| Crystal | Symmetry | System | expt. | Method | Remark | Result |
|---|---|---|---|---|---|---|
| MgHfSi2O7 | C2 | - | - | HSE06+BSE | - | EB of the lowest-lying direct exciton 0.957 eV; excitation energy of the lowest-lying bright excitonic state 5.800 eV; reflectance R at λ = 589 nm 8.551 %; refractive index n (λ = 589 nm) 1.827 |
| tetragonal Hf2ZrTiO8 | P-42m, No. 111 | - | - | DFT-LDA | - | calculated direct band gap 3.357 eV |
| monoclinic ZrSnS4 | C2/m, No. 12 | - | - | r2SCAN+D3(BJ) | - | E_form -1.16 eV atom⁻¹ |
| hexagonal Fe3Sn | P63/mmc, No. 194 | ε_biax = -0.5% in the (10-10) plane | Fe3Sn (P63/mmc): net moment = 1.7 μB/atom (at 2 K, by SQUID magnetometry, on a single crystal) | DFT (PBEsol) | - | magnetic moment 1.63 μB/atom |
| orthorhombic Pd2PtAuZn | Cmcm, No. 63 | - | - | PET-OMat-S (machine-learned potential) | - | average volume per atom 15.5 A^3/atom |
| tetragonal CaIn2Te4 | I422, No. 97 | ε_biax = -3% in the (001) plane | - | TASK | - | me* 0.26 m_e |
| TiAlMo5 | Fmm2 | - | - | HSE12 | - | average DOS within approximately ±0.2 eV of the Fermi level 0.463 states/eV per atom |
| hexagonal Hf2Co3Si | P63/mmc, No. 194 | - | - | r2SCAN meta-GGA | - | B0 209 GPa |
| orthorhombic HfPd | Pmma, No. 51 | keeping the TiPd lattice | - | r2SCAN meta-GGA | - | calculated Eg 0.00 eV |
| rhombohedral Ba6Pd5O15 | R32, No. 155 | - | - | HSE06 hybrid DFT | doubtful: a missing or small moment may come from starting with too little spin, or none | calculated direct band gap 1.265 eV |
| hexagonal SrAgSb | P-6m2, No. 187 | keeping the BaAgSb lattice | - | HSEsol | - | calculated Eg 0.24 eV |
| rhombohedral Fe6Co | R-3m, No. 166 | external pressure of 1.5 GPa | - | r2SCAN meta-GGA | - | average DOS within approximately ±0.2 eV of the Fermi level 0.570 states/eV per atom; spin polarization ratio near the Fermi energy -57.13 %; largest local spin magnetic moment μ_spin 2.867 μB; orbital part of the moment on the most strongly magnetic element 0.042 μB |
| murdochite-type Mg6MnO8 | - | ε_[001] = +0.5%, uniaxial | - | BEEF-vdW | - | magnetic moment 0.20 μB/atom |
| TiPt2Al5 | I4/mmm | - | - | HSE06 hybrid DFT | - | B0 135 GPa |
| rhombohedral ZnIn2GeO6 | R3, No. 146 | - | - | MACE-MPA-0+D3(BJ) (machine-learned potential) | - | E_form -1.77 eV atom⁻¹ |
| rhombohedral Be3ZnTe3S | R3m, No. 160 | - | - | r2SCAN meta-GGA | - | average volume per atom 21.8 A^3/atom |